Simulation summary

With PET-OMat-S (machine-learned potential), we obtain for CuCo₂O₄ (Fd3̄m) ((001) biaxial strain, ε = +1.6%) an E(ε) − E(0) of 2.501 meV per atom and an average of the two in-plane principal stresses (tension taken as positive) of 2.479 GPa.

With PBEsol, we obtain for gamma′-Fe4N (Pm-3m) (spins alternating (111) planes) a net magnetization of 0.0 μ_B/atom. As measured, Fe4N (Pm-3m) has a saturation moment per atom of 1.78 μB.

With PBEsol, we obtain for Na₃AsS₃ (R3c) (remark: without LO-TO splitting) a highest-frequency Γ mode without LO–TO splitting of 356 cm⁻¹.

Calculations on ordered CoGe₀.₅Si₀.₅ (P4/mmm) with PBE yield a theoretical band gap of 0.0 eV.

Calculations on β-BiI (C2/m) ((100) biaxial strain, ε = +1.2%) with HSE06@PBE yield a theoretical E_g^dir of 1.009 eV. As measured, unstrained BiI (C2/m) has a band gap of 0.09 eV (ARPES).

Calculations on Sc2GaN3 (P-3m1) with PBEsol yield a theoretical band gap of 0.8 eV.

With r2SCAN, we obtain for CaZn₂ (P6/mmm) ((0001) biaxial strain, ε = -2%) an ε_zz (z normal to the (0001) plane) of 3.436 %.

With revPBE, we obtain for Ti2Mo3Ni (P3m1) (at 10 GPa) a mean density of states in a window of roughly ±0.2 eV centred on E_F of 1.096 states/eV per atom.

With GFN1-xTB (tight binding), we obtain for Si₃CGe₂ (Imm2) (ε_[010] = -1%, uniaxial) a mean density of states in a window of roughly ±0.2 eV centred on E_F of 0.053 states/eV per atom, an E(ε) − E(0) of 0.878 meV per atom and an axial stress under uniaxial loading (tensile positive) of -1.539 GPa.

Calculations on Cd₂HgSe₃ (P3m1) with PBEsol+D3(BJ) yield a bulk modulus K of 63 GPa.

Calculations on Li₂CuGe (F4̄3m) (in the unit cell of Li₂AuGe) with LAK yield a mean density of states in a window of roughly ±0.2 eV centred on E_F of 0.285 states/eV per atom and a mean Fermi speed of 8.908 10⁵ m/s.

With PET-OMat-S+D3(BJ) (machine-learned potential), we obtain for Bi₃Sb₃Se₄Te₅ (Cm) a lowest ω_opt(Γ) (< 0 if imaginary) of 40.55 cm⁻¹.

With r2SCAN+SOC, we obtain for ordered Zr₀.₅Hf₀.₅C (R3̄m) a mean atomic volume of 13 Å^3/atom.

Calculations on TiC₂O₆ (C222) with PW91 (remark: doubtful) yield a hole conductivity effective mass (directional harmonic mean) of 2.214 m_e.

With PBEsol, we obtain for face-centered cubic Pt an elastic constant C44 of 76.83 GPa. Experimentally, Pt (Fm-3m) has a C44 of 76.5 GPa (single crystal, 300 K).

Calculations on HgAu2N (P4/mmm) with PBEsol yield a lowest ω_opt(Γ) (< 0 if imaginary) of -82.38 cm⁻¹.

Calculations on ordered W₀.₅Mo₀.₅Se₂ (P6̄m2) ((0001) biaxial strain, ε = -1.5%) with PBE+D3(BJ) (remark: without LO-TO splitting) yield a highest-frequency Γ mode without LO–TO splitting of 353 cm⁻¹.

Calculations on BaHgGeSe₄ (Ama2) (shear strain of +3.6% between the [001] and [010] directions) with r2SCAN yield a hole conductivity effective mass (directional harmonic mean) of 0.781 m_e, an E(ε) − E(0) of 2.575 meV per atom and a tangential stress of 0.742 GPa.

With PBE, we obtain for ordered Ge₀.₇₅Sn₀.₂₅ (P3m1) a lowest ω_opt(Γ) (< 0 if imaginary) of 43.15 cm⁻¹.

Calculations on rock-salt InN (Fm3̄m) with MACE-MPA-0 (machine-learned potential) yield an isotropic shear modulus μ (Hill approximation) of 94.10 GPa, a Young's modulus (Voigt–Reuss–Hill average) of 238.5 GPa, an elastic constant C11 of 275.3 GPa, an elastic constant C12 of 118.7 GPa, an elastic constant C44 of 106.4 GPa and a Hill-averaged Poisson ratio of 0.267.

Calculations on Nb₂Si₃C₅ (R3m) (at 2 GPa) with LDA yield a mean atomic volume of 12 Å^3/atom.

With r2SCAN, we obtain for Cd₃SSe₂ (Cm) an electron effective mass of 0.11 m_e.

Calculations on InLi₂F₃ (Immm) (at 4.5 GPa) with PBE yield a mean atomic volume of 12 Å^3/atom.

Calculations on TiTaAl2 (Pmmm) (at 1.5 GPa) with PBEsol yield a mean density of states in a window of roughly ±0.2 eV centred on E_F of 0.646 states/eV per atom and a mean Fermi speed of 4.128 10⁵ m/s.